hafnium sulfide HfS3 in P21/m, +1.5% uniaxial strain along [100] by HSE06+D3 => calculated lowest direct bandgap 1.961 eV, hole eff. mass (directional harmonic avg.) 0.713 mₑ, strain energy 1.370 meV atom⁻¹, σ_uniaxial (tensile > 0) 1.526 GPa [experiment: HfS3 (monoclinic ZrSe3-type, P21/m): smallest direct gap 2.3 eV (nanostructure, UV-vis-NIR absorption)]
barium gallium oxide Ba2Ga2O5 in Ima2, on the lattice of Ba2In2O5 by HSE => calculated lowest direct bandgap 1.916 eV, 50th-percentile optical transition energy 8.639 eV
HfTi3Si2C6 in P3m1 by ωB97X => calculated lowest direct bandgap 5.711 eV
scandium silver selenide ScAgSe2 in P212121 by optB86b-vdW => calculated lowest direct bandgap 0.837 eV
C6H5FN2O2 in P21/c by DD-r2SCANH => calculated lowest direct bandgap 5.408 eV
KNaLiAu3P2 in R3m by HSE => calculated lowest direct bandgap 0.937 eV, 50th-percentile optical transition energy 2.361 eV
InGa3As3Sb in P3m1 by HSE => calculated lowest direct bandgap 0.180 eV
BaAg2SiO3Se in Cmm2, +2% biaxial strain in the (100) plane, other dimensions held by revPBE0 => calculated lowest direct bandgap 2.306 eV
strontium calcium iron hydride SrCaFeH6 in F-43m by SCAN => calculated lowest direct bandgap 2.278 eV
CsPbInCl6 in P312, +1.5% biaxial strain in the (0001) plane by HSE => calculated lowest direct bandgap 4.909 eV, strain energy 1.465 meV atom⁻¹, average of the two in-plane principal stresses (tension taken as positive) 0.430 GPa
Al5GaSb5As in P1 by HSE => calculated lowest direct bandgap 1.630 eV, hole eff. mass (directional harmonic avg.) 0.190 mₑ
CO2 in Pbcn, at 4 GPa by vdW-DF3-opt2 => calculated lowest direct bandgap 6.625 eV